Simulation summary

We ran DFT (PBE) on CsRbCl2 (R-3m) and found that its average volume per atom is 41 Å3/atom.

We ran PBEsol+D3(BJ) on LaAlSi (I41md) and found that its calculated E_gap is 0.0 eV.

When Cd2Al3InSe8 (C2) is calculated with mBJ, the calculated lowest direct bandgap is 2.672 eV.

We ran MACE-MPA-0 (machine-learned potential) on CrFeO3 (R-3) ([0001] axis strained uniaxially by -1.2%) and found that its ΔE vs. the undeformed cell is 0.649 meV/atom and its σ_uniaxial (tensile > 0) is -1.641 GPa.

We ran SCAN on MgNiCo4O8 (F-43m) (remark: doubtful: it includes the strain energy of another functional's geometry) and found that its ΔHf is -1.7 eV per atom.

We ran PET-MAD-S 1.6 (machine-learned potential) on α-cristobalite SiO2 (P43212) (strained +2.25% in shear between [001] and [100]) and found that its ΔE vs. the undeformed cell is 1.611 meV/atom and its σ_shear is 1.589 GPa.

Experimentally, CuO (C2/c) has a volume of 10.13 Å³/atom (diffraction). We ran DFT (PBE) on CuO (P63mc) and found that its average volume per atom is 12 Å3/atom.

When Mg3Zn2O5 (C2/m) is calculated with rigid-ion Morse (force field), the average volume per atom is 9 Å3/atom.